According to DFT (r2SCAN), CaH4C4O6 [C2221] (remark: without LO-TO splitting) has a highest zone-center phonon of 3258 cm⁻¹. According to DFT (r2SCAN), hexagonal tungsten bronze-type aluminum trifluoride (remark: without LO-TO splitting) has a highest zone-center phonon of 684 cm⁻¹. At the r²SCAN+rVV10 level, 3R-molybdenum sulfide selenide (remark: without LO-TO splitting) shows a highest zone-center phonon of 440 cm⁻¹. In the lab, MoSeS (P3m1) shows a highest zone-centre phonon of 442 cm⁻¹ (film, 1 layer, 10 K, Raman). At the r²SCAN+U level, Co2B2O5 [P-1] (remark: without LO-TO splitting) shows a highest zone-center phonon of 1460 cm⁻¹.